DFT results

When La3Ir2 in R-3 is calculated with r2SCAN, the average volume per atom is 27 Å^3/atom. When Zr3V2GaAl3 in P63/mcm is calculated with r2SCAN, the average volume per atom is 18 Å^3/atom. When GeSbH4Cl3 in P1 is calculated with r²SCAN+D4, the average volume per atom is 19 Å^3/atom. We ran r2SCAN on Li3CrMnP2 in Pccm and found that its average volume per atom is 14 Å^3/atom. We ran r2SCAN on Nb2VC2 in Immm and found that its average volume per atom is 12 Å^3/atom. We ran r2SCAN on Y4MgPt4Sn in P4/mbm and found that its average volume per atom is 22 Å^3/atom. We ran PBE on Ti6Ni7Ge6 in Cm (nonmagnetic calculation) and found that its average volume per atom is 15 Å^3/atom. When LuScCl3 in C2/m is calculated with HSEsol, the average volume per atom is 25 Å^3/atom. When CaCr2O4 (calcium chromite) in P21/m is calculated with r2SCAN, the average volume per atom is 12 Å^3/atom. When CaCr2O4 (Pmmn) is measured, the volume is 11.79 Å³/atom (diffraction). When BiF5 (bismuth pentafluoride) in P4bm is calculated with r²SCAN+D4, the average volume per atom is 15 Å^3/atom. In experiments on BiF5 (I4/m), the volume is 15.26 Å³/atom (diffraction). We ran r2SCAN on TlScS2 in P63/mmc and found that its average volume per atom is 23 Å^3/atom. We ran r²SCANh on Bi2S3 (bismuth sulfide) in P-3m1 and found that its average volume per atom is 27 Å^3/atom. Measurements on Bi2S3 (Pnma) find a volume of 24.91 Å³/atom (diffraction).